Relaxed structures from a DFT study of Ce on Be's site in BeO (P63mc)

They can include metastable forms and reference structures, such as a clean host or a free molecule. Learned potentials proposed many of the starting structures, and made any amorphous part.

A periodic cell (Be51CeO52, charge +2), relaxed in r2SCAN with forces of up to 0.32 eV/Å left:
104
Lattice="6.7271 6.991 0 -2.6908 9.3213 0 4.0363 2.3303 8.741" pbc="T T T"
Ce 0.015 1.551 0.001
Be 2.74 10.885 0
Be 1.33 13.161 0.002
Be 4.006 13.24 0.001
O 1.326 3.863 1.637
O -0.002 6.214 1.639
O 2.696 6.215 1.647
O 5.372 6.235 1.641
O 1.343 8.548 1.638
O 4.059 8.539 1.633
O -1.352 8.572 1.631
O -0.023 10.862 1.637
O 2.708 10.877 1.646
O 5.404 10.867 1.632
O 4.026 13.219 1.646
O 4.024 3.868 1.653
O 6.725 8.545 2.052
Be 2.689 3.102 2.197
Be 4.015 5.42 2.194
Be 1.344 5.458 2.183
Be 0.016 7.758 2.188
Be 2.674 7.765 2.186
Be 1.368 10.086 2.182
Be 4.043 10.1 2.189
Be 2.689 12.429 2.189
Be 5.381 12.453 2.185
Be 4.033 14.763 2.185
Be 5.294 7.723 2.334
Be -1.264 10.044 2.338
Be 6.721 10.198 2.338
O 1.343 5.441 3.812
O -0.005 7.765 3.824
O 2.688 7.779 3.819
O 1.347 10.094 3.811
O 4.047 10.096 3.821
O 2.686 12.431 3.849
O 5.381 12.43 3.817
O 4.041 14.769 3.814
O 2.689 3.103 3.854
O 4.037 5.426 3.851
O 8.103 7.742 3.909
O 5.344 7.75 3.908
O 6.724 10.138 3.91
Be 4.035 3.879 4.341
Be 2.673 6.232 4.335
Be 2.693 10.852 4.335
Be 4.054 13.218 4.335
Be 1.342 3.913 4.379
Be 5.396 6.204 4.377
Be 1.337 8.543 4.357
Be 6.726 8.546 4.396
Be 4.015 8.551 4.394
Be 0.02 10.855 4.379
Be 5.364 10.894 4.394
Be 6.728 13.208 4.357
Be 5.388 15.51 4.4
O 2.67 6.245 5.971
O 5.411 6.223 5.999
O 4.03 8.54 6.025
O 9.416 8.517 6
O 1.334 8.553 6.008
O 6.734 8.555 6.03
O 2.694 10.84 5.973
O 5.363 10.885 6.025
O 8.052 10.899 6
O 4.072 13.211 5.972
O 6.741 13.21 6.007
O 5.38 15.513 6.034
O 4.038 3.884 6.154
Be 4.032 5.566 6.432
Be 9.311 10.038 6.444
Be 2.806 12.361 6.42
Be 8.056 7.738 6.542
Be 2.671 7.8 6.538
Be 5.392 7.789 6.541
Be 1.343 10.094 6.522
Be 4.045 10.078 6.543
Be 6.701 10.105 6.542
Be 5.418 12.431 6.537
Be 8.077 12.445 6.522
Be 4.042 14.745 6.528
Be 6.731 14.756 6.548
O 4.034 5.813 8.071
O 9.096 9.912 8.079
O 3.027 12.235 8.061
O 6.679 5.386 8.205
O 8.021 7.685 8.205
O 5.415 7.821 8.2
O 2.644 7.855 8.2
O 4.066 10.044 8.197
O 6.669 10.101 8.198
O 5.485 12.426 8.2
O 8.136 12.418 8.2
O 6.727 14.759 8.21
O 8.056 17.15 8.201
Be 5.454 6.352 8.734
Be 9.313 8.417 8.737
Be 4.05 8.541 8.732
Be 6.725 8.561 8.735
Be 2.772 10.742 8.732
Be 5.372 10.864 8.731
Be 7.924 10.874 8.733
Be 4.207 13.175 8.733
Be 9.359 13.362 8.733

A periodic cell (Be51CeO52, atomic moments summing to 1.6 μB), relaxed in r2SCAN with forces of up to 0.27 eV/Å left:
104
Lattice="6.7271 6.991 0 -2.6908 9.3213 0 4.0363 2.3303 8.741" pbc="T T T"
Be 2.753 10.882 0.006
Be 1.317 13.145 0.002
Be 4 13.26 0.002
O 0.001 6.21 1.646
O 1.339 8.546 1.646
O 4.047 8.541 1.642
O -1.341 8.553 1.648
O 5.399 10.881 1.644
O 1.339 3.881 1.652
O 4.026 3.864 1.655
O 2.699 6.22 1.651
O 5.367 6.222 1.654
O -0.002 10.858 1.653
O 2.713 10.876 1.654
O 4.027 13.222 1.651
O 6.727 8.545 2.091
Be 2.683 3.094 2.19
Be 1.348 5.447 2.179
Be 4.026 5.424 2.191
Be 0.005 7.762 2.187
Be 2.686 7.772 2.182
Be 1.36 10.091 2.181
Be 4.054 10.096 2.183
Be 2.691 12.428 2.188
Be 5.383 12.442 2.183
Be 4.034 14.773 2.18
Be 5.341 7.747 2.312
Be -1.31 10.071 2.308
Be 6.728 10.145 2.312
O 2.685 3.1 3.84
O 1.348 5.448 3.812
O 4.032 5.425 3.836
O 0.003 7.76 3.831
O 2.685 7.781 3.821
O 1.355 10.092 3.813
O 4.052 10.092 3.825
O 2.695 12.426 3.831
O 5.386 12.435 3.821
O 4.041 14.768 3.817
O 5.335 7.746 3.915
O 8.112 7.732 3.912
O 6.721 10.151 3.914
Be 2.681 6.229 4.341
Be 2.698 10.857 4.34
Be 4.05 13.215 4.339
Be 1.344 3.911 4.375
Be 4.037 3.875 4.378
Be 5.386 6.201 4.376
Be 1.34 8.546 4.365
Be 4.018 8.545 4.397
Be 6.729 8.547 4.366
Be 0.019 10.858 4.375
Be 5.368 10.895 4.396
Be 6.734 13.204 4.367
Be 5.39 15.512 4.397
O 4.051 3.876 6.036
O 5.418 6.223 5.988
O 2.663 6.254 5.962
O 4.032 8.539 6.032
O 9.416 8.512 5.987
O 1.332 8.555 6.01
O 6.736 8.555 6.024
O 2.694 10.83 5.964
O 5.359 10.886 6.031
O 8.041 10.905 5.986
O 4.081 13.214 5.962
O 6.745 13.208 6.014
O 5.382 15.51 6.031
Be 4.026 5.553 6.479
Be 1.339 10.111 6.537
Be 6.705 10.107 6.549
Be 9.316 10.051 6.485
Be 2.798 12.365 6.467
Be 8.098 12.433 6.544
Be 4.032 14.738 6.542
Be 8.062 7.742 6.55
Be 2.671 7.796 6.551
Be 5.398 7.779 6.552
Be 4.035 10.082 6.561
Be 5.411 12.435 6.554
Be 6.731 14.754 6.554
O 3.125 12.181 8.043
O 4.043 5.958 8.05
O 8.966 9.83 8.054
O 6.69 5.384 8.203
O 8.012 7.649 8.209
O 5.443 7.842 8.206
O 2.62 7.879 8.205
O 4.063 10.015 8.207
O 6.629 10.115 8.201
O 5.507 12.438 8.21
O 8.134 12.424 8.21
O 6.73 14.758 8.211
O 8.05 17.148 8.2
Ce 4.014 3.897 8.618
Be 5.43 6.339 8.732
Be 9.303 8.44 8.735
Be 4.053 8.527 8.732
Be 6.739 8.57 8.733
Be 2.772 10.786 8.73
Be 7.936 10.848 8.722
Be 5.35 10.873 8.733
Be 4.168 13.156 8.733
Be 9.392 13.36 8.726

A periodic cell (Be51CeO52, charge -2, atomic moments summing to 1.6 μB), relaxed in r2SCAN with forces of up to 0.19 eV/Å left:
104
Lattice="6.7271 6.991 0 -2.6908 9.3213 0 4.0363 2.3303 8.741" pbc="T T T"
Be 1.399 4.032 0.013
Be 5.257 6.104 0.018
Be 3.906 8.526 0.028
Be 5.35 11.031 0.035
O 4.024 3.864 1.65
O 0.001 6.212 1.645
O -1.348 8.547 1.647
O 1.324 8.551 1.645
O -0.014 10.858 1.638
O 2.691 10.874 1.649
O 4.028 13.228 1.639
O 1.35 3.898 1.672
O 2.697 6.231 1.653
O 5.362 6.203 1.677
O 4.013 8.544 1.685
O 5.376 10.905 1.685
O 6.688 8.561 2.029
Be 2.677 3.094 2.185
Be 4.02 5.425 2.197
Be 1.347 5.453 2.194
Be -0.006 7.768 2.188
Be 2.67 7.778 2.195
Be 1.34 10.1 2.177
Be 4.039 10.101 2.186
Be 2.698 12.422 2.159
Be 5.382 12.451 2.193
Be 4.027 14.773 2.184
Be 5.34 7.756 2.288
Be -1.354 10.093 2.261
Be 6.713 10.134 2.28
O 2.678 3.099 3.812
O 4.023 5.425 3.821
O 1.344 5.455 3.816
O -0.004 7.778 3.821
O 2.671 7.789 3.824
O 1.343 10.102 3.81
O 4.05 10.084 3.826
O 2.735 12.404 3.765
O 5.391 12.437 3.814
O 4.036 14.769 3.818
O 5.331 7.74 3.908
O 8.094 7.749 3.887
O 6.711 10.144 3.891
Be 4.073 3.845 4.33
Be 2.699 10.852 4.329
Be 4.061 13.214 4.334
Be 1.333 3.913 4.379
Be 2.671 6.23 4.363
Be 5.362 6.19 4.406
Be 4.017 8.538 4.401
Be 6.718 8.549 4.371
Be 1.327 8.555 4.373
Be 0.002 10.884 4.398
Be 5.372 10.897 4.391
Be 6.736 13.216 4.416
Be 5.381 15.528 4.398
O 4.224 3.75 5.86
O 2.681 6.311 5.943
O 2.715 10.787 5.944
O 4.103 13.21 5.941
O 5.4 6.212 6.006
O 4.035 8.536 6.033
O 9.408 8.528 5.998
O 1.319 8.573 6.007
O 6.722 8.554 6.022
O 5.353 10.884 6.022
O 7.997 10.863 5.956
O 6.668 13.27 5.979
O 5.361 15.54 6.023
Be 2.835 12.342 6.407
Be 2.655 7.792 6.548
Be 1.322 10.136 6.529
Be 6.707 10.117 6.546
Be 5.453 12.459 6.53
Be 4.006 14.733 6.532
Be 6.718 14.734 6.532
Be 2.649 3.227 6.58
Be 3.921 5.425 6.584
Be 5.389 7.751 6.556
Be 8.069 7.766 6.551
Be 4.041 10.072 6.556
Be 8.625 12.128 6.773
O 3.16 12.149 7.992
O 6.694 5.387 8.205
O 4.052 6.059 8.172
O 8.005 7.632 8.212
O 2.6 7.891 8.205
O 5.466 7.87 8.207
O 8.894 9.782 8.168
O 4.056 10.007 8.209
O 6.614 10.141 8.205
O 5.497 12.443 8.205
O 6.718 14.767 8.209
O 8.041 17.144 8.2
O 8.101 12.45 8.29
Ce 4.035 3.895 8.48
Be 4.05 8.516 8.724
Be 6.755 8.595 8.725
Be 2.759 10.796 8.717
Be 5.341 10.884 8.722
Be 4.151 13.151 8.706
Be 6.776 13.217 8.721
Be 5.346 15.47 8.731
Be 8.028 15.596 8.727

A periodic cell (Be51CeO52, charge -4), relaxed in r2SCAN with forces of up to 0.30 eV/Å left:
104
Lattice="6.7271 6.991 0 -2.6908 9.3213 0 4.0363 2.3303 8.741" pbc="T T T"
Be 1.387 4.031 0.044
Be 5.263 6.114 0.04
Be 0.159 10.801 0.046
Be -1.247 8.428 0.062
Be 3.891 8.519 0.057
Be 5.352 11.04 0.064
O 4.032 3.87 1.615
O 0.005 6.199 1.641
O 2.687 6.249 1.604
O 1.325 8.546 1.64
O 2.707 10.85 1.609
O 4.046 13.226 1.609
O 1.352 3.919 1.687
O 5.392 6.209 1.686
O -1.341 8.516 1.715
O 4.01 8.558 1.717
O 0.023 10.85 1.686
O 5.359 10.902 1.722
Be 2.66 3.081 2.129
Be 4.024 5.468 2.111
O 6.729 8.559 2.086
Be 2.729 12.403 2.081
Be 1.354 5.461 2.196
Be 0.004 7.752 2.215
Be 2.669 7.781 2.201
Be 1.363 10.089 2.195
Be 4.033 10.105 2.215
Be 5.377 12.451 2.202
Be 4.035 14.751 2.208
Be 5.35 7.759 2.305
Be -1.317 10.068 2.311
Be 6.721 10.15 2.307
O 2.621 3.069 3.698
O 4.021 5.502 3.676
O 2.756 12.382 3.657
O 1.35 5.458 3.809
O 0.007 7.758 3.815
O 2.683 7.781 3.813
O 1.358 10.091 3.81
O 4.046 10.09 3.839
O 5.386 12.438 3.813
O 4.03 14.75 3.825
O 8.101 7.732 3.902
O 5.338 7.758 3.908
O 6.709 10.158 3.91
Be 4.037 3.876 3.956
Be 1.352 3.913 4.384
Be 2.689 6.222 4.359
Be 5.375 6.196 4.381
Be 1.336 8.54 4.433
Be 4.011 8.543 4.411
Be 6.733 8.549 4.381
Be 0.014 10.869 4.382
Be 2.689 10.869 4.356
Be 5.366 10.904 4.411
Be 4.032 13.202 4.356
Be 6.732 13.215 4.433
Be 5.389 15.509 4.462
O 4.054 3.878 5.401
O 2.74 6.233 5.932
O 2.727 10.843 5.931
O 4.027 13.152 5.932
O 5.389 6.252 5.953
O 1.361 8.421 5.976
O 4.037 8.539 6.026
O 6.731 8.564 6.018
O 9.392 8.574 5.951
O 5.358 10.875 6.027
O 8.039 10.871 5.953
O 6.616 13.246 5.975
O 5.474 15.591 6.005
Be 2.947 3.243 6.404
Be 4.038 5.152 6.401
Be 2.463 12.568 6.403
Be 2.652 7.743 6.518
Be 5.397 7.744 6.527
Be 8.112 7.744 6.512
Be 4 10.099 6.54
Be 6.745 10.133 6.53
Be 5.381 12.471 6.514
Be 6.733 14.75 6.481
Be 6.096 5.063 6.767
Be 1.351 10.834 6.765
Be 8.729 12.064 6.772
O 8.021 7.646 8.203
O 5.465 7.846 8.188
O 2.611 7.871 8.2
O 4.058 9.979 8.204
O 6.614 10.143 8.195
O 5.518 12.44 8.195
O 6.734 14.752 8.205
O 6.673 5.367 8.282
O 4.036 6.009 8.331
O 8.918 9.822 8.32
O 3.185 12.127 8.309
O 8.163 12.411 8.28
O 8.051 17.169 8.271
Ce 4.04 3.871 8.547
Be 4.05 8.49 8.701
Be 6.756 8.594 8.681
Be 5.324 10.885 8.701
Be 6.809 13.198 8.667
Be 5.35 15.462 8.656
Be 8.037 15.604 8.666

A periodic cell (Be51CeO52, charge -1, atomic moments summing to 2.1 μB), relaxed in r2SCAN with forces of up to 0.23 eV/Å left:
104
Lattice="6.7271 6.991 0 -2.6908 9.3213 0 4.0363 2.3303 8.741" pbc="T T T"
Be 5.277 6.12 -0.001
Be 2.745 10.885 0.005
Be 5.352 11.008 0.001
Be 1.325 13.152 0.002
Be 4.002 13.252 0.004
O 1.348 3.893 1.661
O 4.031 3.868 1.656
O 0.004 6.208 1.652
O 2.698 6.225 1.652
O 5.366 6.213 1.663
O -1.338 8.538 1.66
O 1.334 8.545 1.652
O 4.024 8.546 1.662
O 0.009 10.858 1.661
O 2.707 10.876 1.657
O 5.384 10.896 1.666
O 4.027 13.218 1.656
O 6.723 8.549 2.041
Be 2.683 3.094 2.182
Be 1.35 5.446 2.184
Be 4.026 5.43 2.189
Be 0.003 7.761 2.192
Be 2.681 7.773 2.189
Be 1.357 10.092 2.186
Be 4.05 10.098 2.186
Be 2.693 12.427 2.185
Be 5.383 12.444 2.191
Be 4.032 14.77 2.18
Be 5.352 7.76 2.277
Be -1.327 10.08 2.275
Be 6.724 10.13 2.277
O 2.675 3.094 3.82
O 1.349 5.449 3.819
O 4.03 5.434 3.821
O 0.004 7.761 3.838
O 2.681 7.781 3.83
O 1.354 10.092 3.819
O 4.052 10.092 3.831
O 2.702 12.42 3.815
O 5.389 12.437 3.829
O 4.039 14.767 3.819
O 8.104 7.734 3.895
O 5.338 7.751 3.898
O 6.72 10.146 3.897
Be 2.698 10.861 4.346
Be 4.046 13.214 4.345
Be 1.345 3.904 4.373
Be 4.034 3.873 4.356
Be 2.686 6.226 4.351
Be 5.38 6.205 4.375
Be 1.34 8.548 4.375
Be 4.022 8.543 4.396
Be 6.727 8.547 4.36
Be 0.011 10.861 4.374
Be 5.374 10.893 4.395
Be 6.737 13.205 4.375
Be 5.386 15.517 4.396
O 4.05 3.871 5.94
O 5.415 6.229 5.985
O 2.67 6.257 5.965
O 4.033 8.536 6.032
O 9.407 8.51 5.982
O 1.33 8.56 6.014
O 6.736 8.555 6.021
O 2.699 10.828 5.964
O 5.361 10.884 6.031
O 8.039 10.899 5.982
O 4.085 13.207 5.96
O 6.751 13.207 6.014
O 5.376 15.506 6.028
Be 4.032 5.516 6.518
Be 1.337 10.133 6.549
Be 9.346 10.064 6.518
Be 2.772 12.381 6.49
Be 8.064 7.741 6.552
Be 2.67 7.791 6.559
Be 5.399 7.774 6.555
Be 4.033 10.082 6.564
Be 6.713 10.109 6.554
Be 5.412 12.437 6.557
Be 8.117 12.423 6.553
Be 4.011 14.726 6.553
Be 6.729 14.756 6.556
O 4.039 6.01 8.083
O 8.922 9.813 8.082
O 3.182 12.145 8.056
O 6.72 5.399 8.208
O 8.018 7.649 8.208
O 5.458 7.846 8.206
O 2.614 7.872 8.21
O 4.063 9.998 8.21
O 6.624 10.128 8.205
O 5.509 12.443 8.21
O 8.104 12.446 8.208
O 6.729 14.759 8.211
O 8.047 17.117 8.207
Ce 4.031 3.885 8.509
Be 5.429 6.331 8.738
Be 4.053 8.513 8.732
Be 6.747 8.58 8.732
Be 2.765 10.782 8.736
Be 5.346 10.876 8.733
Be 7.953 10.863 8.737
Be 4.163 13.163 8.738

A periodic cell (Be51CeO52, charge +1, atomic moments summing to 0.9 μB), relaxed in r2SCAN with forces of up to 0.31 eV/Å left:
104
Lattice="6.7271 6.991 0 -2.6908 9.3213 0 4.0363 2.3303 8.741" pbc="T T T"
Ce 0.012 1.557 0.028
O 1.323 3.864 1.632
O 4.021 3.864 1.647
O -0.006 6.212 1.635
O 2.693 6.213 1.644
O 5.368 6.232 1.639
O 1.34 8.544 1.634
O 4.053 8.537 1.631
O -1.351 8.568 1.629
O -0.017 10.856 1.637
O 2.708 10.874 1.642
O 5.403 10.867 1.629
O 4.022 13.22 1.643
Be 2.682 3.095 2.185
Be 1.34 5.448 2.17
Be 4.019 5.42 2.183
Be 0.006 7.761 2.178
Be 2.679 7.767 2.175
O 6.721 8.538 2.15
Be 1.361 10.087 2.173
Be 4.047 10.094 2.178
Be 2.686 12.427 2.182
Be 5.378 12.444 2.175
Be 4.031 14.77 2.174
Be 5.31 7.732 2.338
Be -1.288 10.055 2.34
Be 6.72 10.167 2.339
O 2.685 3.102 3.842
O 1.344 5.443 3.803
O 4.032 5.419 3.838
O -0.003 7.759 3.819
O 2.679 7.779 3.812
O 1.348 10.094 3.804
O 4.046 10.092 3.817
O 2.683 12.429 3.836
O 5.377 12.432 3.81
O 4.038 14.768 3.809
O 5.328 7.742 3.922
O 8.116 7.728 3.922
O 6.718 10.156 3.921
Be 2.675 6.23 4.328
Be 2.692 10.853 4.33
Be 4.047 13.216 4.329
Be 1.341 3.913 4.375
Be 4.031 3.875 4.368
Be 5.386 6.199 4.373
Be 1.334 8.545 4.352
Be 4.01 8.545 4.392
Be 6.727 8.546 4.372
Be 0.019 10.856 4.377
Be 5.36 10.896 4.392
Be 6.728 13.203 4.35
Be 5.389 15.506 4.396
O 5.417 6.221 5.987
O 2.66 6.25 5.956
O 4.026 8.54 6.023
O 9.415 8.512 5.99
O 1.329 8.552 6.002
O 6.735 8.555 6.024
O 2.69 10.831 5.96
O 5.355 10.887 6.023
O 8.049 10.903 5.989
O 4.074 13.213 5.959
O 6.739 13.21 6
O 5.378 15.503 6.028
O 4.038 3.888 6.111
Be 4.029 5.572 6.446
Be 2.803 12.358 6.437
Be 8.055 7.734 6.538
Be 2.668 7.798 6.538
Be 5.394 7.786 6.536
Be 9.311 10.037 6.459
Be 1.338 10.098 6.524
Be 4.038 10.079 6.547
Be 6.7 10.107 6.536
Be 5.413 12.433 6.538
Be 8.079 12.441 6.522
Be 4.036 14.74 6.533
Be 6.729 14.754 6.549
O 4.031 5.889 8.032
O 9.038 9.88 8.045
O 3.079 12.203 8.028
O 6.68 5.382 8.203
O 8.014 7.672 8.2
O 5.423 7.833 8.193
O 2.631 7.866 8.197
O 4.064 10.03 8.195
O 6.649 10.101 8.191
O 5.497 12.426 8.198
O 8.135 12.417 8.194
O 6.725 14.757 8.207
O 8.051 17.144 8.195
Be 5.429 6.349 8.711
Be 9.304 8.439 8.718
Be 4.047 8.537 8.725
Be 6.727 8.562 8.728
Be 2.773 10.766 8.714
Be 5.364 10.863 8.725
Be 7.932 10.852 8.714
Be 4.188 13.155 8.716
Be 6.784 13.21 8.736
Be 9.378 13.36 8.713
Be 5.356 15.486 8.736
Be 8.037 15.579 8.736

A periodic cell (Be111CeO112, charge +2), relaxed in r2SCAN:
224
Lattice="-1.3454 11.6517 -4.3705 -9.4179 6.991 4.3705 9.4179 -2.3303 8.741" pbc="T T T"
O -1.344 8.564 -2.723
O -2.688 10.902 -2.728
O 0 10.901 -2.728
O -4.01 13.194 -2.725
Be -1.344 10.098 -2.169
Be -2.776 12.377 -2.015
O 0.002 3.5 -0.667
O -1.38 5.532 -0.538
O -2.696 7.796 -0.536
O 0.001 7.8 -0.535
O -4.035 10.101 -0.532
O -1.346 10.115 -0.528
O 1.346 10.104 -0.534
O -5.377 12.426 -0.532
O -6.703 14.739 -0.535
O -2.725 12.408 -0.437
Ce 0.006 1.559 0.016
Be -1.416 4.049 -0.001
Be -2.715 6.266 0.005
Be 0.003 6.271 0.001
Be -4.034 8.552 -0.001
Be -1.346 8.559 0.006
Be 1.354 8.555 0.005
Be -5.375 10.878 0.003
Be -6.718 13.202 -0.002
Be -8.04 15.487 0.004
Be -5.369 15.528 0.004
Be -9.31 17.721 -0.002
Be -2.696 10.854 0.051
Be 0.007 10.853 0.052
Be -4.056 13.209 0.051
Be -1.343 13.203 0.054
O -1.322 3.872 1.645
O 1.326 3.869 1.646
O -4.016 8.549 1.648
O -6.683 8.556 1.616
O -8.041 10.908 1.615
O 2.673 10.88 1.648
O -6.713 13.219 1.646
O -5.374 15.539 1.65
O -4.016 3.876 1.651
O -5.368 6.208 1.656
O -2.684 6.219 1.656
O 0.003 6.22 1.653
O 2.692 6.215 1.659
O -1.339 8.549 1.653
O 1.346 8.548 1.655
O 4.032 8.545 1.656
O -5.374 10.879 1.657
O -2.69 10.866 1.68
O -0.004 10.867 1.678
O -9.417 13.218 1.651
O -4.041 13.21 1.679
O -1.345 13.204 1.68
O -8.066 15.537 1.655
O 0.002 1.555 2.069
Be -2.688 3.108 2.203
Be 2.694 3.105 2.205
Be -4.019 5.434 2.19
Be 4.03 5.426 2.192
Be -1.341 5.468 2.202
Be 1.348 5.466 2.202
Be -5.331 7.762 2.171
Be -2.674 7.776 2.193
Be 0.003 7.78 2.195
Be 2.682 7.77 2.193
Be -6.713 10.107 2.156
Be -4.031 10.097 2.2
Be -1.345 10.094 2.211
Be 1.336 10.096 2.201
Be 3.992 10.095 2.173
Be -5.38 12.433 2.197
Be -2.691 12.425 2.208
Be 0.003 12.426 2.207
Be -8.053 12.476 2.171
Be -9.414 14.773 2.187
Be -6.713 14.768 2.19
Be -4.042 14.761 2.204
Be -8.045 17.076 2.197
Be 1.436 0.725 2.357
Be 0.002 3.21 2.359
O -7.733 7.573 3.703
O 6.394 9.907 3.706
O 4.041 0.781 3.84
O -2.674 3.098 3.845
O 2.682 3.097 3.848
O 5.38 3.107 3.839
O -6.663 5.359 3.833
O -4.007 5.424 3.838
O -1.337 5.436 3.845
O 1.345 5.432 3.845
O 4.021 5.412 3.841
O 5.326 7.691 3.832
O -5.282 7.755 3.832
O -2.662 7.768 3.843
O 0.003 7.765 3.845
O 2.672 7.756 3.842
O -6.763 10.079 3.835
O -4.041 10.099 3.848
O 1.321 10.096 3.848
O 3.943 10.088 3.833
O -5.384 12.425 3.846
O 0.003 12.428 3.849
O -8.033 12.522 3.833
O -6.712 14.785 3.839
O -4.041 14.757 3.843
O 1.384 0.755 3.934
O 0.002 3.147 3.938
O -1.351 10.097 3.853
O -2.691 12.427 3.851
Be -2.691 15.511 4.349
Be 4.035 -0.773 4.373
Be 2.716 1.557 4.423
Be 5.385 1.56 4.371
Be -1.357 3.902 4.424
Be 1.364 3.899 4.424
Be 4.035 3.873 4.378
Be -5.332 6.189 4.37
Be -2.674 6.217 4.377
Be 0.005 6.218 4.382
Be 2.686 6.207 4.377
Be 5.356 6.166 4.374
Be 6.627 8.402 4.367
Be -6.548 8.527 4.368
Be -3.978 8.547 4.379
Be -1.331 8.546 4.38
Be 1.335 8.543 4.378
Be 3.996 8.521 4.368
Be -5.366 10.884 4.381
Be -2.689 10.876 4.381
Be -0.013 10.875 4.38
Be 2.638 10.875 4.379
Be 5.208 10.859 4.37
Be -7.998 11.041 4.371
Be -4.034 13.2 4.375
Be -1.343 13.197 4.376
Be 1.347 13.201 4.374
Be -6.696 13.256 4.38
Be -5.377 15.548 4.372
O 6.69 -0.764 5.988
O 5.381 1.557 6.028
O 4.039 3.882 6.026
O 6.719 3.904 6.016
O -5.375 6.215 6.02
O -2.682 6.215 6.029
O 0.004 6.214 6.037
O 2.69 6.212 6.029
O 5.378 6.217 6.023
O -6.749 8.532 6.014
O -4.032 8.544 6.026
O -1.337 8.545 6.032
O 1.344 8.543 6.031
O 4.038 8.545 6.018
O -5.397 10.861 6.024
O -2.696 10.872 6.028
O -0.001 10.876 6.028
O 2.693 10.87 6.026
O -4.045 13.186 6.022
O -1.345 13.2 6.032
O 1.36 13.186 6.021
O -2.699 15.497 5.99
O 2.7 1.558 6.051
O -1.351 3.893 6.055
O 1.358 3.89 6.055
Be 6.719 0.787 6.527
Be 8.057 3.154 6.541
Be -4.063 14.723 6.542
Be -1.342 14.743 6.527
Be 4.037 0.777 6.567
Be 0.003 3.107 6.569
Be 2.703 3.108 6.575
Be 5.382 3.114 6.555
Be -4.025 5.435 6.556
Be -1.341 5.444 6.57
Be 1.349 5.441 6.57
Be 4.036 5.432 6.557
Be 6.722 5.451 6.557
Be -5.352 7.757 6.569
Be -2.683 7.771 6.554
Be 0.002 7.769 6.559
Be 2.688 7.766 6.551
Be 5.359 7.754 6.566
Be -4.033 10.096 6.563
Be -1.345 10.102 6.554
Be 1.339 10.099 6.556
Be 4.013 10.085 6.567
Be -2.693 12.421 6.557
Be 0.004 12.421 6.556
Be 2.701 12.417 6.559
O 4.043 0.776 8.215
O 6.765 0.759 8.206
O 0.003 3.1 8.207
O 2.703 3.104 8.214
O 5.387 3.107 8.211
O -4.037 5.444 8.202
O -1.337 5.444 8.24
O 1.343 5.444 8.24
O 4.044 5.434 8.203
O -2.693 7.776 8.198
O 0.003 7.764 8.234
O 2.702 7.774 8.196
O -1.345 10.108 8.202
O 1.348 10.106 8.202
O -2.689 12.432 8.209
O 0.004 12.431 8.211
O -1.342 14.799 8.206
Be 5.368 1.564 8.747
Be 1.352 3.859 8.719
Be 4.041 3.884 8.742
Be -2.71 6.23 8.716
Be 0.003 6.218 8.72
Be 2.717 6.226 8.714
Be -1.362 8.564 8.712
Be 1.367 8.561 8.713
Be -2.693 10.878 8.737
Be 0 10.876 8.736
Be -1.343 13.186 8.743
O 1.362 3.844 10.361
O -1.371 8.578 10.357
O 0.004 6.217 10.545
Be -1.461 5.371 10.804
Be 1.468 5.37 10.802
Be 0.002 7.907 10.802
Be 2.724 3.069 10.913
